Computed values

Calculations on a sheet of Bi2Sb2S3Se3 [Pmc21] (2 layers) with HSE06+D3(BJ) (remark: doubtful) yield an ionization energy of 5.82 eV.
With r2SCAN+D3(BJ), we obtain for a sheet of delta-GaSe [P63mc] (3 layers) an ionization energy of 5.55 eV. As measured, GaSe (P-6m2) has an ionisation energy of 5.4 eV (ultraviolet photoemission in ultrahigh vacuum).
With LDA, we obtain for the (100) surface of BeHgZnS3 [Imm2] (7.4 Å film) an ionization energy of 5.70 eV.
Calculations on the CdMg2O4Zn (1 0 0) surface [I-42m] (11.8 Å film) with r2SCAN+D3(BJ)-ATM yield an ionization energy of 6.25 eV.
Calculations on the (001) surface of Ca3VN3 [Cmcm] (10.0 Å film) with r2SCAN+D3(BJ) yield an ionization energy of 2.97 eV.
With HLE17, we obtain for the Cd3Hg2S5 (1 0 0) surface [Imm2] (8.3 Å film) an ionization energy of 7.39 eV.
Calculations on the Br3CsIn (1 1 0) surface [Fm-3m] (8.0 Å film) with r2SCAN+rVV10 yield an ionization energy of 5.99 eV.
With r2SCAN+rVV10, we obtain for the Br4HgPb2 (0 0 1) surface [C2/m] (14.4 Å film) an ionization energy of 6.55 eV.